GePtS3Se (C2/m) by DFT-PBEsol (remark: doubtful) → average ε_∞ 11.28, Tr(κ_L)/3 at 300 K 13.05 W m-1 K-1, average κ_L at 300 K (isotopically pure) 13.37 W m-1 K-1, static refractive index n(0) averaged over directions 3.358
rhombohedral perovskite potassium niobate, under biaxial strain of +2% in the (0001) plane, other dimensions fixed by DFT (LDA) → average ε_∞ 5.040, static refractive index n(0) averaged over directions 2.245, birefringence n_∥ − n_⊥ relative to the optic axis -0.153 [experimental value: unstrained KNbO3 (Amm2): electronic permittivity = 4.5 (single crystal, at 1060 nm, square of refractive index at 1.06 um), refractive index = 2.33 (at 633 nm); unstrained KNbO3 (orthorhombic, Amm2): size of the birefringence = 0.1323 (single crystal, at 1064 nm)]
MgSnSe3 (R-3) by DFT-r2SCAN (remark: doubtful) → average ε_∞ 9.558, static refractive index n(0) averaged over directions 3.092
Cs3PS3 (R3m), uniaxial ε_[1-100] = +1.5%, ε_⊥ = 0 by r2SCAN+D3(BJ) → average ε_∞ 3.643, static refractive index n(0) averaged over directions 1.909
Cs2TeS2 (Cmc2_1) by DFT-PBEsol (remark: doubtful) → average ε_∞ 6.104, static refractive index n(0) averaged over directions 2.471
Tl2HfCl2Br4 (C2/m) by DFT-r2SCAN → average ε_∞ 3.945, static refractive index n(0) averaged over directions 1.986
zinc selenide (ZnSe) (R3m) by r2SCAN+D3(BJ)-ATM → average ε_∞ 6.331, static refractive index n(0) averaged over directions 2.516 [experimental value: ZnSe (F-43m): electronic permittivity = 6.2, refractive index = 2.42 (mid-infrared)]
BaSrTaNbO7 (P1) by DFT-r2SCAN → average ε_∞ 3.136, static refractive index n(0) averaged over directions 1.771
orthorhombic cesium tin bromide by r2SCAN+D3(BJ) → average ε_∞ 3.809, static refractive index n(0) averaged over directions 1.952
RbSbTe2 (R-3m) by DFT-PBEsol (remark: doubtful) → average ε_∞ 13.27, static refractive index n(0) averaged over directions 3.643
ordered Ga0.5Al0.5N (Cm) by r2SCAN+D4 → average ε_∞ 4.759, static refractive index n(0) averaged over directions 2.182 [experimental value: Ga0.5Al0.5N (alloy, P63mc): electronic permittivity = 4.4 (film, in the basal plane, infrared ellipsometry)]
Ca4AsPO (I4mm) by HLE16 → average ε_∞ 6.725, static refractive index n(0) averaged over directions 2.593
LaAuOS (Cmme) by DFT-PBEsol (remark: doubtful) → average ε_∞ 9.358, Tr(κ_L)/3 at 300 K 4.177 W m-1 K-1, average κ_L at 300 K (isotopically pure) 4.182 W m-1 K-1, static refractive index n(0) averaged over directions 3.059
LaTlSeTe (R3m) by DFT-r2SCAN → average ε_∞ 7.586, static refractive index n(0) averaged over directions 2.754
FrRb3TeSe (I2_12_12_1) by DFT-r2SCAN → average ε_∞ 3.283, static refractive index n(0) averaged over directions 1.812
ScInO3 (Pmn21) by r2SCAN+D3(BJ)-ATM → average ε_∞ 5.023, static refractive index n(0) averaged over directions 2.241
Bi2AlGaO6 (Cm) by DFT-PBEsol → average ε_∞ 5.639, static refractive index n(0) averaged over directions 2.375
AgHg2BS4 (Pmn2_1) by DFT-PBEsol (remark: doubtful) → average ε_∞ 9.523, static refractive index n(0) averaged over directions 3.086
AgAl3As2Te2 (P-4m2) by DFT-PBEsol (remark: doubtful) → average ε_∞ 9.566, static refractive index n(0) averaged over directions 3.093
KNaPb2Br6 (R3) by DFT-r2SCAN → average ε_∞ 3.806, static refractive index n(0) averaged over directions 1.951, birefringence n_∥ − n_⊥ relative to the optic axis 0.015
In2SSe2 (Cm) by DFT-r2SCAN (remark: doubtful) → average ε_∞ 6.240, static refractive index n(0) averaged over directions 2.498
Rb2I2Br3Cl (R3m) by DFT-PBEsol → average ε_∞ 3.827, static refractive index n(0) averaged over directions 1.956, birefringence n_∥ − n_⊥ relative to the optic axis 0.603
Zn2PN3 (Cmc21), +1% biaxial strain in the (010) plane by r2SCAN+D4 → average ε_∞ 5.048, static refractive index n(0) averaged over directions 2.247
Mg2CdZnSe2S2 (Amm2) by DFT-PBEsol → average ε_∞ 5.537, static refractive index n(0) averaged over directions 2.353